Computed values

Q: What does MACE-MPA-0 (machine-learned potential) give for tetragonal V4MoIr5 in No. 123 (remark: without LO-TO splitting)?
A: The highest zone-center phonon frequency is 260 cm⁻¹.

Task: estimate the r2SCAN result for monoclinic Cd3Al2P4 in No. 15.
Answer: density 4.321 g/cm³, mean distance to the nearest neighbour 2.423 Å, lattice constant a 10.95 Å, lattice constant b 11.11 Å, lattice constant c 6.543 Å and β of the conventional cell 95.45 °

Task: estimate the HISS+SOC result for orthorhombic Mo3B4 in No. 71.
Answer: density of states within about 0.2 eV of the Fermi level 0.336 states/eV per atom

Q: What does r2SCAN+D3(BJ) give for triclinic CH3F2NOS in No. 2 (-1% (100) biaxial strain)?
A: The volume is 11.0 Å³ per atom.

Task: estimate the HSE06 result for CsCl-type CoFe (+1.6% [001] uniaxial strain).
Answer: density of states within about 0.2 eV of the Fermi level 0.160 states/eV per atom, spin polarisation near the Fermi level 45.11 % and largest spin moment on one atom 3.292 μB
Measurements on unstrained CoFe (ordered CsCl type, Pm-3m) find an ordered moment of 3.05 μB (for Fe, approximate).

Q: What does HSE06+D3 give for C7H5N3O6 in P-1?
A: The calculated band gap is 4.02 eV.

Q: What does HSE06 give for monoclinic CaAl2O4 in No. 11?
A: The lattice constant a is 5.554 Å, the lattice constant b is 3.767 Å, the lattice constant c is 7.057 Å, the density is 3.626 g/cm³, the mean distance to the nearest neighbour is 1.946 Å and the β of the conventional cell is 101.4 °.
In the lab, CaAl2O4 (P21/m) shows a = 5.556, b = 3.763, c = 7.056 Å (on the paper's own axes). In the lab, CaAl2O4 (P21/c) shows a density of 2.98 g/cm³.

Q: What does RS-DDH+SOC give for AgNCO in P21/m?
A: The calculated band gap is 5.52 eV.